Computed values

Within r2SCAN+rVV10, rhombohedral BiFeO3 (R3c) (+2% biaxial strain in the (10-10) plane, other dimensions held) is found to have a total magnetic moment per atom of 0.0 μB/atom. Experimentally, BiFeO3 (perovskite) has a saturation moment per atom of 0.01 μB (in a saturating field, 5 K, weak ferromagnetism of canted antiferromagnet, epitaxial film, SQUID magnetometry). AlCo₃Pt₂ (P2/m) (lattice fixed to that of FeCo₃Pt₂) was studied in BLYP+SOC, where its total magnetic moment per atom equals 0.6 μB/atom. Within N12, CrHfAs₂ (P3̄m1) (under biaxial strain of +2% in the (0001) plane, other dimensions fixed) is found to have a total magnetic moment per atom of 0.0 μB/atom. Within DFT (LDA), Na₂MnSnS₄ (I4̄) is found to have a total magnetic moment per atom of 0.0 μB/atom. WFeCoSi (F4̄3m) was studied in DFT (r2SCAN), where its total magnetic moment per atom equals 0.7 μB/atom. Mg₂VO₃ (C2/m) was studied in HSE12, where its total magnetic moment per atom equals 0.0 μB/atom. Within DFT (PBEsol), FeCo₄Mn (P6/mmm) (-2.4% strain applied along the [0001] axis) (remark: doubtful) is found to have a total magnetic moment per atom of 0.6 μB/atom. Within DFT (PBEsol), gamma-dinickel orthosilicate ((110) biaxial strain, ε = +0.8%) is found to have a total magnetic moment per atom of 0.6 μB/atom. Within DFT (r2SCAN), TaWV₂S₈ (Pmm2) ((010) biaxial strain, ε = +0.8%) is found to have a total magnetic moment per atom of 0.2 μB/atom. Pb2MnO2Cl2 (I4/mmm) was studied in sX-LDA, where its total magnetic moment per atom equals 0.7 μB/atom. Within DFT (LDA), Fe₂AlB₂ (Cmmm) is found to have a total magnetic moment per atom of 0.5 μB/atom. As measured, it has a saturation moment per atom of 0.5 μB (orthorhombic AlFe2B2 type, powder, SQUID magnetometry). Within DFT (r2SCAN), corundum-type divanadium trioxide (R3̄c) (+2.4% strain applied along the [0001] axis) is found to have a total magnetic moment per atom of 0.8 μB/atom. Within DFT (r2SCAN), BaCo2Sb2 (I4/mmm) (on the lattice of BaRh2Sb2) is found to have a total magnetic moment per atom of 0.3 μB/atom. Within MS2, MnAu₅ (P6̄2m) is found to have a total magnetic moment per atom of 0.7 μB/atom. Within DFT (r2SCAN), CoAu₃ (R3̄m) is found to have a total magnetic moment per atom of 0.5 μB/atom. Within PBEsol+SOC, CoPtMn (Imm2) (remark: doubtful) is found to have a total magnetic moment per atom of 0.3 μB/atom. WCo5 (P-62m) (on the lattice of CuCo5) was studied in DFT (PBEsol), where its total magnetic moment per atom equals 0.6 μB/atom. FePtRhGe (F-43m) was studied in DFT (PBEsol), where its total magnetic moment per atom equals 0.8 μB/atom. Within revTPSS, MgSc₂Rh (P4mm) (under 6 GPa) (remark: doubtful: the cell isn't fully relaxed) is found to have a total magnetic moment per atom of 0.0 μB/atom. Ti₆CN₅ (R32) was studied in AM05, where its total magnetic moment per atom equals 0.1 μB/atom. Ni2Co3Pd (P-6m2) (-1.5% biaxial strain in the (11-20) plane, other dimensions held) was studied in vdW-DF-C09, where its total magnetic moment per atom equals 1.1 μB/atom. Rb₂V₂Br₃Cl₃ (Pm) was studied in DFT (r2SCAN) (remark: not the ground state; doubtful: two programs disagree under PBEsol), where its total magnetic moment per atom equals 0.6 μB/atom. Within rVV10, Mg₂VI₆ (P3̄1m) is found to have a total magnetic moment per atom of 0.3 μB/atom. Within DFT (PBEsol), Fe₃Ni₃Zn₂C₂ (Fmmm) is found to have a total magnetic moment per atom of 0.3 μB/atom.